First-principles data

RbAg7B24O40 in P1
functional: r2SCANh
calculated band gap Eg: 3.78 eV

BaSiP2 in C2/c
functional: r2SCAN+rVV10
volume: 24.5 Å³ per atom

indium(II) sulfide (InS) in Pnnm
functional: DFT-HSE06
volume: 25.5 Å³ per atom
observed: volume 23.29 Å³/atom (diffraction)

La7Ti8RuSb8O48 in P312, (10-10)-oriented surface
functional: DFT-r2SCAN
remark: may be polar
surface energy per unit area: 1.22 J/m2

Fe3Co in P4/mmm
functional: r2SCAN+rVV10
E_surf for the lowest-energy termination of the most easily formed face: 2.97 J/m2
work function of the most stable termination of the lowest-energy surface: 4.99 eV

Al7V24SbO72 in P-1
functional: DFT-r2SCAN
volume: 14.8 Å³ per atom

Ti2AlGe3 in Amm2, (110)-oriented surface
functional: r2SCAN+rVV10
work function φ: 4.30 eV

Ba4AlSi3 in Pmm2, interstitial N
functional: DFT-r2SCAN
single-atom nitrogen binding energy in the host: 1.64 eV
excess volume of the cell with one added N atom over the pristine cell: 4.2 Å3
change in total cell magnetisation on addition of one nitrogen atom: -2.53 μB

Nb3Mo3AlSn in R3
functional: DFT-r2SCAN
net spin moment: 0.00 μB per atom

Mn4Co11Ge5 in R-3m
functional: DFT-r2SCAN
largest atomic magnetic moment: 3.29 μB
magnetisation μ0M: 1.31 T
absolute DOS spin polarization at EF: 27 %
energetic preference for ferromagnetism over the lowest-lying alternative ordering: 27 meV per magnetic atom

La2Sn2O7 in Fd-3m, element: O
functional: r2SCAN, initial state alone
average oxygen 1s XPS binding energy (initial-state estimate): 526.34 eV
initial-state ΔEB of O 1s (max − min over sites): 0.10 eV

Ag18NiN6Se5O18 in P3
functional: DFT-r2SCAN
bulk modulus K: 61 GPa